First-principles data

Task: estimate the SG4 result for cubic BaMoO3 (uniaxially strained by -3% along [111]) (remark: without LO-TO splitting).
Answer: highest zone-center phonon frequency 582 cm-1

Q: What does PBEsol give for TiZn2Si in P4/mmm (+2% biaxial strain in the (001) plane, other dimensions held) (remark: without LO-TO splitting)?
A: The highest zone-center phonon frequency is 307 cm-1.

Task: estimate the PET-OMat-S (machine-learned potential) result for AgGaZr in Amm2.
Answer: volume 18.5 Å³/atom

Q: What does HSE06 give for Ni4SbZn in C2/m?
A: The volume is 12.4 Å³/atom.

Task: estimate the HSE06 result for GaBiO4 in Cmmm.
Answer: calculated smallest direct gap 1.091 eV

Q: What does PET-OMat-S (machine-learned potential) give for CoMo2 in I4/mcm?
A: The volume is 14.0 Å³/atom.

Q: What does r²SCAN+SOC give for Cu3Sc in Fm-3m?
A: The density of states within about 0.2 eV of the Fermi level is 0.592 states/eV per atom and the mean Fermi velocity is 5.473 10⁵ m/s.

Q: What does PBEsol give for In2La3 in Immm?
A: The formation energy is -0.44 eV/atom.

Task: estimate the r2SCAN result for ThCr2Si2-type As2BaNi2.
Answer: volume 20.1 Å³/atom

Task: estimate the r²SCAN+rVV10 result for CN3V2W2 in Pm (remark: doubtful: it includes the strain energy of another functional's geometry).
Answer: formation energy -0.60 eV/atom

Task: estimate the PBEsol result for lanthanum vanadate (LaVO4) in I4_1/a (under an applied pressure of 1.5 GPa).
Answer: volume 13.0 Å³/atom
As measured, LaVO4 (P21/c) at ambient pressure has a volume of 13.90 Å³/atom (293 K, diffraction).

Task: estimate the HSE06 result for GaPtRhZn in Pmmm.
Answer: elastic Debye temperature 339.0 K